Calculated properties

optB88-vdW predicts that monoclinic C₆Br₄O₆Ru₂ (C2/m, #12) (remark: doubtful) has a hole mass (harmonic mean over directions) of 6.083 m_e.
HSE06 hybrid DFT predicts that rhombohedral Sn₃Ge₂SiN₈ (R3m, #160) (+0.5% strain applied along the [1-100] axis) has a mean transverse strain of -0.105 %.
TASK predicts that cubic Rb₃CoH₆ (Fm-3m, #225) (biaxially strained by +1.2% in the (111) plane) has a mean electron effective mass of 0.85 electron masses.
GGA-PBEsol gives rhombohedral MgCdSSe (R3m, #160) (+1.5% strain applied along the [0001] axis) a calculated smallest direct gap of 1.117 eV.
WC predicts that orthorhombic Nb₃Ru₅Ni₄ (Pmmm, #47) has a density of states within about 0.4 eV of the Fermi level of 0.853 states/eV per atom.
mBEEF gives monoclinic Ta₂V₂CrRh (Cm, #8) (remark: doubtful: it includes the strain energy of another functional's geometry) a formation energy of -0.16 eV per atom.
r2SCAN meta-GGA gives orthorhombic SrLuCuS₂Se (Cmcm, #63) a density of 5.791 g/cm³, a mean distance to the nearest neighbour of 2.527 Å, a lattice constant a of 3.932 Å, a lattice constant b of 13.26 Å, a lattice constant c of 10.32 Å and a mean distance from the Lu site to its 6 nearest neighbours of 2.741 Å.
PET-OMat-S (machine-learned potential) gives TaSi (Cmmm) a formation energy of -0.21 eV per atom.
r2SCAN meta-GGA predicts that monoclinic Fe₄PtMn₃ (C2/m, #12) has a net magnetic moment of 2.53 μB per atom.
HISS gives rhombohedral CdNiC₂O₆ (R-3, #148) a calculated band gap of 6.25 eV.
r²SCAN+rVV10 gives trigonal NbPtS₃Se (P3m1, #156) a density of 6.392 g/cm³, a mean distance to the nearest neighbour of 2.454 Å, a lattice constant a of 3.494 Å, a lattice constant c of 11.38 Å and a mean distance from the Nb site to its 6 nearest neighbours of 2.550 Å.
HSE06 hybrid DFT gives triclinic Ba₄Hg₂AsP₃ (P1, #1) (P1 chemical order, 38% hetero-pairs) a calculated band gap of 0.88 eV.
WC predicts that ε-iron has a density of states within about 0.2 eV of the Fermi level of 1.173 states/eV per atom and a mean Fermi velocity of 3.698 10⁵ m/s.
DFT-LDA gives triclinic Ba₂SrCaS₄ (P-1, #2) a calculated band gap of 2.09 eV.
r2SCAN meta-GGA predicts that orthorhombic MnFe₃Co₃ (Fmm2, #42) (uniaxial ε_[010] = +2.4%, ε_⊥ = 0) has a net magnetic moment of 2.50 μB per atom.
r2SCAN meta-GGA predicts that Al3BNP3 (Cm) (-1% biaxial strain in the (010) plane) has a longest distance from B to its first shell of neighbours of 1.607 Å and a strain normal to the (010) plane of 0.588 %.
r2SCAN meta-GGA predicts that trigonal ZrNb₃C₂P₂ (P3m1, #156) has a density of states within about 0.2 eV of the Fermi level of 0.246 states/eV per atom.
r²SCAN+D3(BJ) gives TiSn2Se6 (R-3) (on the lattice of TiSn2S6) a density of states within about 0.2 eV of the Fermi level of 0.185 states/eV per atom.
PET-OMAD-S (machine-learned potential) predicts that hexagonal ScAgZn₄ (P6₃mc, #186) has a volume of 15.4 Å³ per atom.
HSE06 hybrid DFT predicts that monoclinic Ag₃InP₂O₈ (C2/m, #12) (biaxially strained by +1.5% in the (001) plane) has a lattice constant a of 8.890 Å, a lattice constant b of 5.633 Å, a lattice constant c of 7.230 Å, a density of 5.783 g/cm³, a mean distance to the nearest neighbour of 1.738 Å and a shortest distance from O to its first shell of neighbours of 1.524 Å.
r2SCAN meta-GGA predicts that tetragonal HfAgGe₂ (P4/nmm, #129) has a bulk modulus of 119 GPa.
PET-OMat-S (machine-learned potential) gives orthorhombic Pt₃B₂ (Imma, #74) a volume of 12.8 Å³ per atom.
DFT-LDA predicts that MnFeHfSi2 (I-4m2) has a calculated band gap of 0.00 eV.
DFT-LDA gives alpha-tin monoselenide (Pnma, #62) a volume of 25.9 Å³ per atom. Experiment gives SnSe (Fm-3m) a volume of 27.27 Å³/atom (diffraction).
MACE-MPA-0+D3(BJ) (machine-learned potential) gives monoclinic AlInCl₆ (C2/c, #15) a shear modulus (Hill average) of 10.26 GPa, a Young's modulus (Hill average) of 25.91 GPa and a Poisson's ratio (Hill average) of 0.263.
mBEEF gives cubic PbVO3 (Pm-3m) a density of states within about 0.2 eV of the Fermi level of 0.317 states/eV per atom, a spin polarisation near the Fermi level of 100 % and a largest spin moment on one atom of 1.127 μB.
MACE-MPA-0 (machine-learned potential) gives tetragonal Pd₆AuCu (P4/mmm, #123) (+1.2% strain applied along the [001] axis) a volume of 15.4 Å³ per atom.
GGA-PBEsol predicts that Cd2SnSiAs4 (Aem2) has a volume of 25.9 Å³ per atom.
HSE06 hybrid DFT predicts that Ti6NiPt (Pm-3) has a volume of 15.3 Å³ per atom.
BEEF-vdW predicts that rhombohedral AlCo₃Ag (R3m, #160) has a formation energy of 0.11 eV per atom.
GGA-PBEsol gives monoclinic CdSiO₃ (cadmium metasilicate) (P2₁/c, #14) (+2% strain applied along the [010] axis) a longest distance from O to its first shell of neighbours of 1.676 Å and a mean transverse strain of -0.655 %.
PET-OMat-S (machine-learned potential) predicts that In2Al6As7Sb (P3m1) has a lowest optical phonon at the zone centre (negative if imaginary) of 26.22 cm⁻¹.